- Sr5CaCd4 (#123), -2% (001) biaxial strain: r2SCAN cell volume per atom 35 A^3/atom
- MgCd3Se4 (#11): r2SCAN cell volume per atom 22 A^3/atom
- CuW8 (I4/mmm): MACE-MPA-0 (machine-learned potential) cell volume per atom 16 A^3/atom
- CrSn2O6 (#136), under uniaxial strain of -2.4% in the [110] direction: PBEsol cell volume per atom 11 A^3/atom
- RhAg6 (#139): PET-OMat-S (machine-learned potential) cell volume per atom 17 A^3/atom
- VNi (#123), under uniaxial strain of +1% in the [001] direction: r2SCAN cell volume per atom 12 A^3/atom
- GaAl2P3 (#156): GFN1-xTB (tight binding) cell volume per atom 22 A^3/atom
- RuAl2 (#139), under uniaxial strain of +0.5% in the [001] direction: r2SCAN cell volume per atom 14 A^3/atom
- In6BSb7 (R3): SevenNet-0+D3(BJ) (machine-learned potential) cell volume per atom 32 A^3/atom
- Mn5FePt2Ni8 (#2), -2% (001) biaxial strain: r2SCAN (remark: doubtful: this method may have relaxed the cell to another structure than the given one) cell volume per atom 12 A^3/atom
- CoPd2PtTe6 (#148), 1 GPa: HSE06 cell volume per atom 23 A^3/atom
- Pb3Hg2S4Se (#160): MACE-MPA-0+D3(BJ) (machine-learned potential) cell volume per atom 24 A^3/atom
- BaSb3 (#14): LDA cell volume per atom 34 A^3/atom
- UPt2 (#63): PBEsol cell volume per atom 19 A^3/atom [expt.: volume = 18.61 Å³/atom (diffraction)]
- MgAuSb (F-43m), +2% biaxial strain in the (001) plane: LDA cell volume per atom 22 A^3/atom
- CBr2Se4 (#33): MACE-MPA-0+D3(BJ) (machine-learned potential) (remark: doubtful: it relaxed to a cell whose proportions differ from the given one's by over 8%) cell volume per atom 29 A^3/atom [expt.: volume = 26.82 Å³/atom (diffraction)]
- Pd3Si4 (#166): PBEsol cell volume per atom 16 A^3/atom
- LaHfNO2 (Pmma), at 2.5 GPa: MACE-MPA-0+D3(BJ) (machine-learned potential) cell volume per atom 14 A^3/atom
- Ag2Sb2MnSe6 (#12): r²SCAN+rVV10 cell volume per atom 23 A^3/atom
- CeNiHg (#189): SG4 cell volume per atom 20 A^3/atom
- HfZrB (P2/m), -0.8% biaxial strain in the (001) plane: r2SCAN cell volume per atom 16 A^3/atom
- Ta3B4 (Immm): PBEsol cell volume per atom 10 A^3/atom [expt.: volume = 10.30 Å³/atom (diffraction)]
- Sr3PbTi2O9 (#164): PBEsol cell volume per atom 13 A^3/atom
- Cs2TiF2I4 (#12): PBEsol cell volume per atom 37 A^3/atom